First-principles data

A neutral S vacancy in NiTeS2 [R-3m] (28-atom cell) was studied in TASK, where its average DOS within approximately ±0.4 eV of the Fermi level equals 0.525 states/eV per atom.
Within DFT-PBEsol, Al_Ga in Zr2PdNiCu2Ga2 [P-4m2, #115] (sublattice concentration 1/8) is found to have a substitutional energy of -0.22 eV.
Within MACE-MPA-0 (machine-learned potential), C_O in tetragonal tin monoxide (sublattice concentration 1/16) (remark: doubtful: it includes the strain energy of another functional's geometry) is found to have a substitutional energy of 6.44 eV.
The (001) facet of Pt6Ni2Al [C2/m, #12] (7.7-Å-thick slab) was studied in DFT-PBEsol, where its γ_surf equals 2.48 J m⁻².
Within DD-r2SCANH, Te4O9 [R-3, #148] is found to have a theoretical largest eigenvalue gap in the neighborhood of the Fermi level of 4.169 eV and a theoretical energy separation between the highest filled and lowest empty states of 4.169 eV.
Within HSEsol, the (010) facet of double perovskite La2MnNiO6 [P21/c, #14] (10.8-Å-thick slab) is found to have a theoretical band gap of 2.39 eV. In the lab, La2MnNiO6 (P21/c) shows an optical gap of 1.42 eV (assuming direct allowed transitions, at an unstated temperature, from a Tauc plot of absorption, on a polycrystal).
A slab cut parallel to the (10-10) plane of FeGa2Al6 (~12 Å thick, indexed on the ordered crystal's axes, outermost Al replaced by Tl) was studied in DFT-PBEsol, where its mean nearest-neighbor separation equals 2.538 Å, its vertical distance between the top and bottom atoms equals 12.05 Å and its distance from a substituted site to the nearest host atom in the film equals 3.004 Å.
Within MACE-MPA-0 (machine-learned potential), chalcopyrite zinc tin arsenide is found to have a ΔEf of -0.20 eV atom⁻¹. As measured, it has a formation enthalpy of -58.6 kJ/mol.
Within DFT (r2SCAN), CsYCdBr6 [P312, #149] is found to have a lattice constant a of 7.225 Å and a c lattice constant of 8.183 Å.
A (001) film of ZrAgAl (about 11 Å thick (on the ordered crystal's own axes), with Cu for the outermost Ag) was studied in HISS+SOC, where its theoretical band gap equals 0.00 eV.
Bi substituting for Ge (next to 8 Pd and 1 Zr) in ZrPd3Ge2 [Pmc21] (1 in 8) was studied in rMS-RPBEl, where its average DOS within approximately ±0.4 eV of the Fermi level equals 0.548 states/eV per atom.
Cs3K2NaP3H3 [R3, #146] was studied in PET-MAD-S 1.6+D3(BJ) (machine-learned potential), where its shear modulus (VRH average) equals 9.12 GPa, its VRH-averaged elastic modulus E equals 22.60 GPa, its highest Γ-point phonon frequency of the simulation cell equals 2189 cm⁻¹, its mixing energy relative to CsNaPH and CsKPH in the P3m1 structure equals -2.930 meV atom⁻¹, its VRH Poisson's ratio equals 0.238 and its longitudinal sound speed in the polycrystalline material equals 3.026 km/s.
Within HSE06+D3, a sheet of Mo2SSeTe2 [C2/m] (1 layer) is found to have a theoretical band gap of 1.84 eV.
Within HISS, the (100) facet of Cs2NiBr5 [I4mm, #107] (7.5-Å-thick slab) is found to have a largest atomic spin magnetic moment of 1.269 μ_B.
Within hybrid DFT (HSE06), V3PtN [Pm-3m, #221] is found to have an average DOS within approximately ±0.4 eV of the Fermi level of 0.648 states/eV per atom.
Within OFR2, Zr2TiRe8Al [P3m1, #156] (remark: doubtful: it includes the strain energy of another functional's geometry) is found to have a ΔEf of -0.25 eV atom⁻¹.
Within DFT-PBEsol, Ta3W2C5 [Immm, #71] is found to have a K0 of 363 GPa.
Fe8Pt6CoPd [P-1, #2] was studied in HSE12s, where its theoretical band gap equals 0.00 eV.
Neutral V_Ti in TiNb2 [I4/mmm, #139] (Nb-rich environment, 27 atoms per supercell) was studied in MS0 (remark: doubtful: it includes the strain energy of another functional's geometry), where its E_form equals 2.55 eV.
FeCu2Co2Pt4 [Cm, #8] was studied in DFT-PBEsol, where its ΔEf equals -0.08 eV atom⁻¹.
Se substituting for Cl (2-fold site) in H4CdCN2OCl2 [P-1] (1 in 8) was studied in N12, where its net spin magnetic moment per cell equals 1 μ_B and its largest atomic spin magnetic moment equals 0.404 μ_B.
Within hybrid DFT (HSE06), LaNi4Zn2 [I4/mmm] is found to have a theoretical band gap of 0.00 eV.
Zr4TaN4 [I4/m, #87] was studied in r2SCAN+SOC, where its cell volume per atom equals 12.9 Å^3/atom.
Cl substituting for O in Ra2ScPtO6 [Fm-3m] (1 in 24) was studied in hybrid DFT (HSE06) (remark: doubtful: the cells may be in different spin or electronic states, so their differences needn't come from the stated change), where its substitutional energy equals 0.38 eV.
Sc2Pd3Sn2 [R3m, #160] was studied in PET-OMat-S (machine-learned potential), where its shear modulus (VRH average) equals 20.20 GPa, its VRH-averaged elastic modulus E equals 56.86 GPa, its stiffness matrix element C11 equals 148.9 GPa, its stiffness matrix element C12 equals 98.15 GPa, its stiffness matrix element C13 equals 68.76 GPa and its stiffness matrix element C33 equals 151.9 GPa.
The (11-20) facet of RhCoNiAl3 [P3m1, #156] (8.2-Å-thick slab) was studied in DFT (LDA) (remark: doubtful: it includes the strain energy of another functional's geometry), where its γ_surf equals 1.98 J m⁻².
NbNiSi [Imma, #74] was studied in hybrid DFT (HSE06), where its average DOS within approximately ±0.4 eV of the Fermi level equals 0.455 states/eV per atom.
Neutral H_i in SnGe3 [I-42d, #122] (supercell size: 32 atoms) was studied in DFT (LDA), where its average DOS within approximately ±0.4 eV of the Fermi level equals 0.139 states/eV per atom.
Within DFT (r2SCAN), the (110) surface of W2MoGe2Si4 [I4mm] (4.6 Å film) is found to have a work function φ of 4.48 eV.
Within hybrid DFT (HSE06), Ti4InN2Se [Amm2] is found to have a theoretical band gap of 0.00 eV.
Within DFT-PBEsol, Li5Cu [Amm2, #38] is found to have an average DOS within approximately ±0.4 eV of the Fermi level of 0.406 states/eV per atom.
Within DFT-PBEsol, Ir4P3N5 [P1, #1] (remark: doubtful: two programs disagree under PBEsol) is found to have a mixing energy relative to IrN2 and IrP2 in the P21/c structure of 93.31 meV atom⁻¹.